How well do first-principles methods describe tetragonal Er2Ge2O7?

Volume: calculated: r2SCAN meta-GGA 12.76 Å³/atom | measured: 12.88 Å³/atom (diffraction)
Density: calculated: r2SCAN meta-GGA 7 g/cm³ | measured: 6.94 g/cm³ (single crystal, X-ray density, X-ray diffraction)